DFT results

At the PBEsol level, ordered MgS0.5Se0.5 (R-3m, rhombohedral) (at p = 2.5 GPa) (remark: without LO-TO splitting) shows a maximum zone-center phonon frequency (no LO-TO splitting) of 356 1/cm.

At the r2SCAN level, YRe2Ga2C (P4/mmm, tetragonal) (in the YMn2Ga2C lattice) shows a density of electronic states g(E) within roughly 0.2 eV on either side of the Fermi level of 0.417 states/eV per atom.

At the rev-vdW-DF2 level, Ta10AgAu (C2/m, monoclinic) shows a density of electronic states g(E) within roughly 0.4 eV on either side of the Fermi level of 0.958 states/eV per atom.

According to HISS, HfV2Si6 (C222) has a density of electronic states g(E) within roughly 0.2 eV on either side of the Fermi level of 0.203 states/eV per atom.

According to r2SCAN, GaAl4PSb4 (R3m) (+3% biaxial strain in the (0001) plane, other dimensions held) (remark: without LO-TO splitting) has a maximum zone-center phonon frequency (no LO-TO splitting) of 407 1/cm.

At the r2SCAN level, VCr3B2 (Fmm2, orthorhombic) (+1.6% [001] uniaxial strain) shows an a of 4.264 Å, a b-axis length of 7.312 Å, a lattice parameter c of 7.392 Å, a density of 6.587 g/cm³, an average nearest-neighbor distance of 2.180 Å and a minimum first-shell distance around B of 2.132 Å.

At the r2SCAN level, Ga3PAs2 (P6_3mc, hexagonal) (remark: without LO-TO splitting) shows a maximum zone-center phonon frequency (no LO-TO splitting) of 375 1/cm.

According to r2SCAN, GaSeS (Pmna) has a lowest q = 0 optical phonon frequency ν_opt (minus sign if imaginary) of 47.52 1/cm, an orientationally averaged electronic relative permittivity ε_r,∞ of 6.732 and a polarization-averaged long-wavelength refractive index of 2.595.

At the DD-PBE0 level, K2YBiSeS3 (Pm) shows a calculated VBM–CBM gap of 3.0 eV.

According to PBEsol, BaScAgS2Te (Cmcm, orthorhombic) (remark: doubtful: the gap is so narrow that the bands may be inverted) has a CBM effective mass of 0.82 m0.

According to r2SCAN, In2GaSb3 (I-4m2, tetragonal) has a ΔH_f of -0.2 eV/atom.

At the HSE06 level, ScZr3C (Pm-3m) (on the lattice of ScZr3O) shows a lowest q = 0 optical phonon frequency ν_opt (minus sign if imaginary) of 115.1 1/cm.

According to HSE06, Cd2Al (P-62m) has a ΔH_f of 0.1 eV/atom.

According to PBEsol, ordered CaTe0.2Se0.8 (Immm, orthorhombic) (at p = 0.5 GPa) has a volume per atom of 26 Å3/atom.

According to HSE06, K2NaAuF6 (Fm-3m, cubic) has a volume per atom of 16 Å3/atom.

At the PBEsol level, ZrNi4In (F-43m, cubic) shows a resistivity ρ at 300 K of 46 uOhm cm.

At the r2SCAN level, Sr3Ca3Pt3Ag2Au (C2, monoclinic) shows a density of 7.276 g/cm³, an average nearest-neighbor distance of 2.955 Å, an a of 9.972 Å, a b-axis length of 11.19 Å, a lattice parameter c of 6.138 Å and an angle β between the conventional lattice vectors a and c of 113.0 deg.

According to PBEsol, Fe3NiCo2 (Cmmm) has a density of 8.681 g/cm³, an average nearest-neighbor distance of 2.421 Å, an a of 3.812 Å, a b-axis length of 11.44 Å, a lattice parameter c of 3.018 Å and an average distance from the Ni site to its 12 nearest neighbors of 2.516 Å.

According to PBEsol, Li2CdGeSe2Te2 (Fmm2, orthorhombic) has a lowest q = 0 optical phonon frequency ν_opt (minus sign if imaginary) of 37.60 1/cm.

At the HSE06 level, Sc2ZrZn (P4/mmm, tetragonal) shows a Fermi velocity averaged over the Fermi surface of 2.850 10⁵ m/s.

According to r2SCAN, MoRu2Ni (P-6m2, hexagonal) (at p = 1.5 GPa) has a resistivity ρ at 300 K of 28 uOhm cm.

At the PBEsol level, ScAlTa2O8 (P2/m, monoclinic) shows a polarization-averaged long-wavelength refractive index of 2.243.

According to optB88-vdW, B2NP (P3m1, trigonal) has a directional harmonic mean hole mass ⟨1/m_h*⟩⁻¹ of 0.348 m0.

At the B1WC level, GaPO4 (I-4, tetragonal) shows a calculated VBM–CBM gap of 6.7 eV. Experimentally, GaPO4 (P3121) has a band gap of 7.1 eV.

At the r2SCAN level, K3SbTe3 (R3m, rhombohedral) shows a ΔH_f of -0.9 eV/atom.

At the r2SCAN level, PtCu2 (Fm-3m) shows a density of 11.34 g/cm³, an average nearest-neighbor distance of 2.484 Å, an a of 5.737 Å and an average distance from the Cu site to its 4 nearest neighbors of 2.484 Å.

According to HSE06, KCaBr3 (Cmcm, orthorhombic) (-0.75% biaxial strain parallel to (001)) has a lowest q = 0 optical phonon frequency ν_opt (minus sign if imaginary) of 37.90 1/cm.

At the rev-vdW-DF2 level, Zr2Ru (P-3m1, trigonal) (in the Ta2Ru lattice) shows a density of electronic states g(E) within roughly 0.2 eV on either side of the Fermi level of 1.048 states/eV per atom.

According to r²SCAN+D3(BJ), Ba2CaZn3O3S3 (R3) has an orientationally averaged electronic relative permittivity ε_r,∞ of 4.617, a polarization-averaged long-wavelength refractive index of 2.149 and a birefringence (n_e − n_o) of -0.210.

At the BEEF-vdW level, Hf2Ta2C3 (I4/mmm, tetragonal) shows a density of electronic states g(E) within roughly 0.2 eV on either side of the Fermi level of 0.557 states/eV per atom.

At the TASK level, Ag2InGaSe2Te2 (C2, monoclinic) shows a calculated VBM–CBM gap of 1.2 eV.

At the r2SCAN level, Mg3BN3 (P4/mmm) (remark: without LO-TO splitting) shows a maximum zone-center phonon frequency (no LO-TO splitting) of 1778 1/cm.